Calculated properties

When orthorhombic PaFe in Cmcm is calculated with DFT-r2SCAN, the crystallographic density D_x is 13.34 g/cc, the energy relative to competing phases is 6 meV atom⁻¹, the cohesive energy is 5.53 eV per atom and the density of states at the Fermi level is 0.78 per eV per atom.
We ran DD-r2SCANH with spin-orbit coupling on cubic Rb2Sn2O3 in I213 and found that its difference between the lowest direct and fundamental band gaps (E_dir − E_g) in DD-r2SCANH is 0.01 eV.
When rhombohedral KAuF6 in R-3 is calculated with DFT-r2SCAN, the crystallographic density D_x is 4.98 g/cc, the energy relative to competing phases is -124 meV atom⁻¹ and the cohesive energy is 2.89 eV per atom.
We ran DFT-PBE on rhombohedral K3BiSe3 in R3m and found that its volume per atom is 40.1 Å³/atom. In experiments on K3BiSe3 (P213), the volume is 32.79 Å³/atom (100 K, diffraction).
We ran r2SCAN+rVV10 on monoclinic SO3 in Cc and found that its bulk modulus B_0 is 21 GPa.
When hexagonal Ba2SrI6 in P-62m is calculated with DFT-HSE06, the theoretical minimum direct band gap is 3.70 eV.
We ran DFT-r2SCAN on trigonal YScCu2Ge2 in P-3m1 and found that its formation energy per atom is -0.72 eV per atom.
We ran DFT-r2SCAN on tetragonal MgZr3Nb5 in I4mm and found that its bulk modulus B_0 is 102 GPa.
We ran DFT-r2SCAN on rhombohedral Na2PdCl6 in R-3 and found that its crystallographic density D_x is 2.79 g/cc, its energy relative to competing phases is 8 meV atom⁻¹ and its cohesive energy is 2.82 eV per atom.
When perovskite NaMgF3 in Pnma is calculated with r2SCAN0, the net magnetic moment μ is 0.00 μB/atom.
We ran r2SCAN+U on monoclinic NiMnO(AsO4) in C2/c and found that its largest atomic magnetic moment is 3.42 μB, its J_s is 0.25 T and its energy by which FM order is favored over the best competing order is -8 meV per magnetic atom.
We ran DFT-r2SCAN on the hexagonal ScAgSn(11-21) surface in P-62m and found that its surface formation energy is 1.09 J/m2.